Simulation summary

DFT (LDA) predicts that Ga$_5$AlP$_5$As (space group Cm) (biaxial ε$_∥$ = -0.5%, (001) plane) has a maximum distance from Al to its first-shell neighbors of 2.475 Å and a strain component in the direction normal to (001) of 0.367 %. MACE-MPA-0 (machine-learned potential) predicts that Mg$_3$Al (space group Pm$\bar{3}$m) has a compression modulus of 47 GPa. Stillinger-Weber (force field) predicts that a free-standing 2D crystal of ordered W$_{0.5}$Mo$_{0.5}$S$_2$ (uniaxial strain of -0.75% parallel to the shortest primitive vector) has an E$_{strain}$ of 0.546 meV per atom and a uniaxial membrane stress (negative in compression) of -0.832 N/m. DFT-PBE gives Li$_5$PS$_4$Cl$_2$ (space group Amm2) (+1.5% uniaxial deformation along [010]) a conduction-band effective mass of 1.26 m0. DFT (LDA) gives Ge$_2$In$_2$Te$_5$ (space group P$\bar{3}$m1) (remark: doubtful) a density of states N(E) averaged over approximately E$_F$ ± 0.2 eV of 0.218 states/eV per atom. PBE+D3(BJ) gives SbVSe$_4$ (space group P6$_3$/mmc) (biaxial ε$_∥$ = -3.6%, (0001) plane) a density of states N(E) averaged over approximately E$_F$ ± 0.4 eV of 0.594 states/eV per atom, a spin polarization near E$_F$ of 16.14 %, a largest atomic spin magnetic moment of 0.827 Bohr magnetons, an E$_{strain}$ of 15.48 meV per atom and an average in-plane stress (σ$_{xx}$ + σ$_{yy}$)/2 (tensile > 0) of -3.101 GPa. DFT-PBE gives suredaite (PbSnS$_3$) a ρ of 5.570 g/cm^3, a mean nearest-neighbour distance of 2.600 Å, a unit-cell edge length a of 9.087 Å, a lattice parameter b of 3.866 Å, a unit-cell parameter c of 14.33 Å and an average nearest-neighbor distance at the 6-coordinate Sn site of 2.606 Å. In experiments on it, the density is 6.01 g/cm³ (orthorhombic, calculated from X-ray cell) and a = 8.738, b = 3.792, c = 14.052 Å (diffraction, on the paper's own axes). PBE+D3(BJ) predicts that tetradymite-type Sb$_2$SeTe$_2$ (biaxial ε$_∥$ = +2.25%, (0001) plane) has a strain component in the direction normal to (0001) of -2.475 %. DFT-PBE gives h-boron nitride (space group P6$_3$/mmc) a conduction-band effective mass of 0.53 m0. PET-OMAD-S+D3(BJ) (machine-learned potential) gives W$_3$MoS$_3$Se$_5$ (space group Cm) (biaxial ε$_∥$ = -0.8%, (100) plane) a mean atomic volume of 17.7 Å³ per atom. mBJ predicts that K2TaNbO6 (space group P4/mmm) has a calculated E$_g$ of 2.31 eV. Experiment gives KTa0.5Nb0.5O3 (alloy) a band gap of 3.6 eV. PET-MAD-S 1.6 (machine-learned potential) predicts that ordered In$_{0.75}$Al$_{0.25}$N (space group P$\bar{4}$3m) has a mean atomic volume of 14.1 Å³ per atom.